Simulation summary

r²SCAN+rVV10 run on Fr4CdP2 (space group R-3m) finished: net moment = 0.0 μB/atom
PBE, from the Fermi surface run on Ba4CdSi6 (space group P-6m2) finished: mean plasma frequency = 1.90 eV
r²SCAN run on NbW (space group Imma) finished: net moment = 0.0 μB/atom
r²SCAN+rVV10 run on NaScIn2F6 (space group Fm-3m) finished: density = 4.43 g/cm³, cohesive energy = 4.62 eV/atom
HSE run on K2NbO3(OH) (space group Pc) finished: calculated band gap = 3.9 eV
r²SCAN run on Sc2Zr2MoTc7 (space group P3m1) finished: energy of formation = -0.3 eV/atom
a learned potential, harmonic, on a structure that the potential relaxed and DFT didn't run on Nd2Ti2O5Se2 (space group I4/mmm) finished: lowest optical phonon at Γ (negative if imaginary) by a learned potential = 57 cm⁻¹, highest phonon at Γ without the LO shift by a learned potential = 838 cm⁻¹, lowest phonon among the waves that double the cell (negative if imaginary) by a learned potential = 33 cm⁻¹, most imaginary phonon (negative, or 0 if there is none) by a learned potential = 0 cm⁻¹, top of the phonon spectrum by a learned potential = 933 cm⁻¹, mean phonon frequency by a learned potential = 286 cm⁻¹
r²SCAN run on TiVH2 (space group P2/m) finished: net moment = 0.0 μB/atom
r²SCAN run on thallous perrhenate (space group Cmc21) finished: volume = 19 Å³/atom; vs experiment: TlReO4 (P21/c): volume 18.22 Å³/atom (diffraction)
r²SCAN, of the electrons alone run on Lu2Se2ClF (space group Cmcm) finished: birefringence = 0.525, refractive index = 2.162
G₀W₀@r²SCAN run on ordered In0.5Ga1.5Se3 (space group P1) finished: least direct gap by G0W0 from r2SCAN = 2.25 eV, excess of the least direct gap over the band gap by G0W0 from r2SCAN = 0.00 eV
GGA-PBEsol run on Zr3CdN (space group Pm-3m) finished: ratio of the highest to the lowest resistivity by direction = 1.00, phonon-limited resistivity at 300 K along the best direction = 44.98 μΩ cm, resistivity at 300 K of a square wire 8 nm wide = 61.8 μΩ cm, Drude lifetime of the electrons at 300 K = 9.8 fs, plasma energy in PBEsol = 3.33 eV, phonon-limited resistivity at 77 K by Ziman's formula = 7.18 μΩ cm
r²SCAN+rVV10 run on stannous phosphite (space group Cc) finished: energy of formation = -1.7 eV/atom
r²SCAN+rVV10 run on MgIn2Te3 (space group P3m1) finished: volume = 35 Å³/atom
r²SCAN run on Ba6CdSn3Nb2O18 (space group P-3m1) finished: calculated band gap = 3.0 eV
HSE run on ScTeBr (space group Pmmn) finished: calculated band gap = 1.1 eV
r²SCAN+rVV10 run on elpasolite Cs2KBiF6 finished: volume = 22 Å³/atom; vs experiment: volume 21.83 Å³/atom (diffraction)
r²SCAN run on RaPd2Ge (space group R-3m) finished: calculated band gap = 0.0 eV
r²SCAN run on Bi2S2IBr (space group Pmc21) finished: mean electron mass = 0.51 m_e
r²SCAN+rVV10 run on CaSb2S3I2 (space group C2/m) finished: density = 4.16 g/cm³, energy above competing phases = 56 meV/atom, cohesive energy = 3.34 eV/atom
r²SCAN run on Hf3Zr3NiTe2 (space group I4mm) finished: density = 9.01 g/cm³, energy above competing phases = 269 meV/atom, cohesive energy = 5.41 eV/atom, states at Fermi level = 1.03 per eV per atom
r²SCAN run on B20 RhSn finished: spin polarisation of the current, negative for the minority spin = 0.0 %, lowest plasma frequency of any direction = 1.88 eV, highest plasma frequency of any direction = 1.88 eV, resistivity times mean free path = 46.8 10⁻¹⁶ Ω m², resistivity times mean free path, along the best axis = 46.8 10⁻¹⁶ Ω m², resistivity times mean free path, along the worst axis = 46.8 10⁻¹⁶ Ω m²
r²SCAN run on DyCu4In (space group F-43m) finished: density = 9.60 g/cm³, states at Fermi level = 0.04 per eV per atom
HSE06, on the structure from r²SCAN+rVV10 run on SrThN2 (space group R-3m) finished: electronic permittivity in HSE06 = 6.41
r²SCAN run on ThBeSn (space group P63/mmc) finished: energy of formation = -0.5 eV/atom
PET-OMAD, anharmonic (SCPH), static frequency at 300 K (on a structure that the potential relaxed and DFT didn't) run on AgGeI3 (space group P6322), temperature: 300 finished: static frequency of the lowest optical mode at Γ at 300 K by SCPH in a learned potential = 13 cm⁻¹
r²SCAN+D4 run on Mo2BTeSe4 (space group P-3m1) finished: volume = 21 Å³/atom
HSE run on CuPaCl6 (space group R-3) finished: calculated least direct gap = 2.46 eV
r²SCAN+rVV10 run on baria (space group P63/mmc) finished: energy of formation = -2.8 eV/atom; vs experiment: BaO (Fm-3m): formation enthalpy -553.5 kJ/mol, or -2.868 eV/atom
r²SCAN+rVV10 run on TlGeSbTe3 (space group P3m1) finished: lowest optical vibration at Γ = 43 cm⁻¹, highest vibration at Γ, with the longitudinal shift = 167 cm⁻¹
the learned potential PET-MAD, at its own relaxed structure and not DFT's run on Zr4PSBr4 (space group P-3m1) finished: volume in a learned potential, at its own relaxed structure = 23.99 Å³ per atom, formation energy in a learned potential, at its own relaxed structures = -1.616 eV per atom, energy above rivals in a learned potential, at its own relaxed structures = 26 meV per atom
r²SCAN+rVV10 run on KCo2P2 (space group I4/mmm) finished: energy of formation = -0.6 eV/atom